{"formula": "cubic ScCdNi4", "sg": "F-43m", "xc": "r²SCAN", "mean atomic volume [Å3/atom]": 13.2}
{"formula": "FeSi-type PtAl", "case": "under uniaxial strain of +3.6% in the [111] direction, other dimensions fixed", "xc": "MACE-MPA-0 (machine-learned potential)", "frequency of the lowest Γ-point optical mode (negative values denote imaginary frequencies) [1/cm]": 75.07}
{"formula": "Sn6STe5", "sg": "P-3m1", "case": "at 2 GPa", "xc": "GGA-PBEsol", "remark": "without LO-TO splitting", "maximum zone-center phonon frequency (no LO-TO splitting) [1/cm]": 192}
{"formula": "3R-molybdenum(IV) sulfide", "sg": "R3m", "case": "+2% uniaxial strain parallel to [0001]", "xc": "r2SCAN+D3(BJ)", "remark": "without LO-TO splitting", "maximum zone-center phonon frequency (no LO-TO splitting) [1/cm]": 471, "measured": "unstrained MoS2 (P63/mmc): highest zone-centre phonon 470 cm⁻¹ (300 K, infrared reflectivity)"}
{"formula": "monoclinic Ca2ZnIn3", "sg": "Cm", "xc": "GGA-PBEsol", "bulk modulus B0 [GPa]": 47}
{"formula": "orthorhombic KBa2BiO5", "sg": "Immm", "case": "(010) plane strained biaxially by -3%", "xc": "GGA-PBEsol", "mean atomic volume [Å3/atom]": 17.9}
{"formula": "magnesium aluminum oxide spinel", "sg": "Fd-3m", "case": "-3% uniaxial strain parallel to [111]", "xc": "r²SCAN", "remark": "without LO-TO splitting", "maximum zone-center phonon frequency (no LO-TO splitting) [1/cm]": 792, "measured": "unstrained MgAl2O4 (cubic spinel, Fd-3m): highest zone-centre phonon 782 cm⁻¹ (single crystal, Raman spectroscopy)"}
{"formula": "tetragonal As2O2Se", "sg": "I4/mmm", "xc": "DFT-LDA", "ΔEf [eV per atom]": -0.74}